According to r2SCAN, Mo3Ag in No. 221 has a D(E) averaged from about 0.2 eV below to about 0.2 eV above EF of 0.549 states/eV per atom, a ⟨vF⟩ of 6.883 10⁵ m/s, a GH of 93.59 GPa, a VRH Young's modulus of 248.0 GPa, an elastic tensor component C11 of 290.3 GPa and an elastic tensor component C12 of 208.4 GPa.
According to PET-OMAD-S (machine-learned potential), SrCd2As2 in No. 164 has an average volume per atom of 25 Å³/atom.
When CdSe (P63mc) at ambient pressure is measured, the thermal conductivity is 6.3 W/(m K) (300 K). When CdSe (hexagonal, point group 6mm, P63mc) at ambient pressure is measured, the thermal conductivity is 6.2 W/(m K) (single crystal, in the basal plane, 293 K) and the thermal conductivity is 6.9 W/(m K) (single crystal, along c, 293 K). At the PBEsol level, wurtzite CdSe in P63mc (at 2 GPa) shows a lowest zone-centre optic mode frequency (negative when imaginary) of 24.72 cm-1, an average lattice thermal conductivity at 300 K of 5.268 W/m-K, a phonon thermal conductivity perpendicular to the c-axis at 300 K of 4.944 W/m-K, a c-axis lattice thermal conductivity at 300 K of 5.916 W/m-K and a lattice thermal conductivity (κxx + κyy + κzz)/3 at 300 K with one isotope per element of 5.390 W/m-K.
At the PBEsol level, B1 SrSe (at 2 GPa) shows an average lattice thermal conductivity at 300 K of 19.54 W/m-K and a lattice thermal conductivity (κxx + κyy + κzz)/3 at 300 K with one isotope per element of 20.96 W/m-K.
According to PBEsol, YTaSe4 in No. 13 has a GH of 19.32 GPa, a VRH Young's modulus of 52.91 GPa, a ν_VRH of 0.369, a vL (polycrystal) of 3.732 km s⁻¹ and a polycrystalline transverse sound velocity of 1.700 km s⁻¹.
Experimentally, LiGaO2 (Pna21) has a volume of 10.75 Å³/atom (diffraction). According to WC, LiGaO2 in No. 141 has an average volume per atom of 9 Å³/atom.
At the PET-MAD-S 1.6 (machine-learned potential) level, ordered Ta1.5Nb0.5C in No. 156 (remark: without LO-TO splitting) shows a highest-frequency Γ mode without LO–TO splitting of 611 cm-1.
According to vdW-DF-cx, NiAs-type SnCu in P63/mmc (at 4 GPa) has a lowest zone-centre optic mode frequency (negative when imaginary) of 126.8 cm-1.
At the PBE0@PBE level, YAl2N3 in No. 164 shows a calculated direct band gap of 3.391 eV.
At the r2SCAN level, HfVCSi in No. 123 shows an average volume per atom of 14 Å³/atom.
As measured, unstrained AlAs (cubic, F-43m) has a smallest direct gap of 2.95 eV. According to B3LYP, zinc-blende AlAs (biaxially strained by +1% in the (111) plane) has a calculated direct band gap of 3.201 eV.
At the PBEsol level, ordered Sc0.5In0.5N in No. 123 shows a Debye temperature from elastic wave velocities of 621.7 K.
According to LDA, Lu3PbC in No. 221 (remark: without LO-TO splitting) has a highest-frequency Γ mode without LO–TO splitting of 469 cm-1.
According to PBEsol, TiNb3H8 in No. 221 has an average volume per atom of 7 Å³/atom.
Experimentally, KCl (Fm-3m) has a volume of 31.15 Å³/atom (diffraction). According to PBEsol+D3(BJ), rock-salt KCl in Fm-3m has an average volume per atom of 29 Å³/atom.
According to r2SCAN, Hf2CuAl in No. 123 (remark: doubtful) has a Drude plasma energy ħω_p along the c axis of 3.404 eV and a c-axis resistivity scaling figure of merit (ρ0λ) of 24.89 10⁻¹⁶ Ω m².